VRh (Pm3̄m)
functional: MACE-MPA-0 (machine-learned potential)
energy of formation: -0.2 eV/atom

CuAgHgSnSe₂Te₂ (C2)
functional: GGA-PBEsol
density of states within about 0.2 eV of the Fermi level: 0.106 states/eV per atom

MgCu₂GeSe₄ (I4̄2m), +3% uniaxial strain along [001]
functional: GW (G0W0@HSE06)
computed smallest direct gap: 1.206 eV

Mg₃TaN₃ (Cmcm)
functional: MACE-MPA-0 (machine-learned potential)
volume: 13 Å³/atom

ZnSbS₃ (C2/m)
functional: rVV10
shear modulus (Hill average): 12.41 GPa
Young's modulus (Hill average): 32.42 GPa
Poisson's ratio (Hill average): 0.306

VNO (I4₁md)
functional: GGA-PBEsol
remark: doubtful
mean electronic relative permittivity: 15.95
long-wavelength refractive index (mean over directions): 3.994

ordered Mg₀.₅Zn₀.₅O (R3m), -1% biaxial strain in the (0001) plane
functional: GGA-PBEsol
mean electron mass: 0.24 m_e

ordered Nb₂Te₀.₂₅S₀.₇₅ (I4mm)
functional: rVV10
density of states within about 0.4 eV of the Fermi level: 0.662 states/eV per atom
shear modulus (Hill average): 39.04 GPa
Young's modulus (Hill average): 99.30 GPa
highest zone-centre vibration of the computed cell: 299.4 cm⁻¹
energy of mixing from Nb2Te and Nb2S in the P4/nmm structure: 1.050 meV/atom
Poisson's ratio (Hill average): 0.272

Zr₄GaSiC₂ (P6̄m2)
functional: r²SCAN
density of states within about 0.2 eV of the Fermi level: 0.347 states/eV per atom

ordered MgS₀.₂₅Se₀.₅Te₀.₂₅ (P4̄m2), -1.6% uniaxial strain along [110]
functional: GGA-PBEsol
energy relative to the unstrained cell: 0.533 meV/atom
uniaxial stress, positive in tension: -0.385 GPa

CaMgSe₂ (R3m)
functional: r²SCAN
mean electron mass: 0.80 m_e

LiCuAl2S4 (I-4)
functional: GGA-PBEsol
energy of formation: -1.1 eV/atom

chalcopyrite zinc germanium arsenide (I4̄2d)
functional: GW (G0W0@HSE06)
computed smallest direct gap: 1.290 eV
observed: band gap = 1.15 eV

ordered Cd₀.₅Zn₀.₅Se₀.₂₅S₀.₇₅ (C2)
functional: GGA-PBEsol
hole mass (harmonic mean over directions): 0.290 m_e
shear modulus (Hill average): 23.78 GPa
Young's modulus (Hill average): 63.75 GPa
Poisson's ratio (Hill average): 0.340
longitudinal speed of sound in a polycrystal: 4.482 km/s

CaNiSi₂ (R3m)
functional: GGA-PBEsol
density of states within about 0.2 eV of the Fermi level: 0.377 states/eV per atom
mean Fermi velocity: 4.697 10⁵ m/s
shear modulus (Hill average): 47.88 GPa
Young's modulus (Hill average): 121.9 GPa
elastic constant C11: 196.6 GPa
elastic constant C12: 86.13 GPa

CsK₂As (Fm3̄m)
functional: LDA+SOC
remark: doubtful: it includes the strain energy of another functional's geometry
energy of formation: -0.4 eV/atom

Hf₃Al₄B₂ (R32)
functional: optB88-vdW
bulk modulus: 130 GPa

AlRh₂NiC (P4/mmm)
functional: vdW-DF-cx
energy of formation: -0.2 eV/atom

Ba₄BiTaO₈ (Cmmm)
functional: rev-vdW-DF2
remark: doubtful: it includes the strain energy of another functional's geometry
energy of formation: -2.8 eV/atom

ZrVZn (P4/nmm), at 2.5 GPa
functional: HSEsol
density of states within about 0.2 eV of the Fermi level: 0.669 states/eV per atom

HgP₂ (Pna2₁), +0.75% uniaxial strain along [001]
functional: HSE
computed smallest direct gap: 2.067 eV

BeHg₄Se₅ (I4̄), +2% biaxial strain in the (001) plane
functional: vdW-DF2
lowest optical phonon at the zone centre (negative if imaginary): 16.09 cm⁻¹

ordered CdS₀.₂Se₀.₈ (R3m)
functional: r2SCAN-L
hole mass (harmonic mean over directions): 0.252 m_e

weberite-type La₃TaO₇, -0.5% uniaxial strain along [100]
functional: r²SCAN
volume: 15 Å³/atom

CeFeGe3 (I4mm), +1% uniaxial strain along [001]
functional: CHGNet 0.3.0 (machine-learned potential)
remark: without LO-TO splitting
top optical phonon: 247 cm-1

Z phase (TaCrN)
functional: GGA-PBEsol
elastic constant C33: 558.3 GPa
elastic constant C44: 137.8 GPa
Poisson's ratio (Hill average): 0.258
longitudinal speed of sound in a polycrystal: 6.757 km/s
transverse speed of sound in a polycrystal: 3.861 km/s
elastic Debye temperature: 576.7 K

ScCu₂GaO₄ (P3̄m1)
functional: r²SCAN
mean electron mass: 0.49 m_e

Ru₃AgCu₂ (P4/mmm)
functional: r²SCAN
density: 10.95 g/cm³
mean distance to the nearest neighbour: 2.573 Å
lattice constant a: 2.573 Å
lattice constant c: 12.32 Å
mean distance from the Ru site to its first shell of neighbours: 2.748 Å

Hf₃InN (Cmcm)
functional: r2SCAN+SOC
density of states within about 0.4 eV of the Fermi level: 0.468 states/eV per atom

LaSeCl (Pnma)
functional: EV93
mean electronic relative permittivity: 6.610
long-wavelength refractive index (mean over directions): 2.571

cerium nickel borocarbide (CeNi₂B₂C) (I4/mmm)
functional: PBEsol+SOC
computed band gap: 0.0 eV
observed: band gap = 0 eV (a metal, no gap)

Cs₃SO₄F (P4̄3m)
functional: MN15-L
remark: doubtful
hole mass (harmonic mean over directions): 3.165 m_e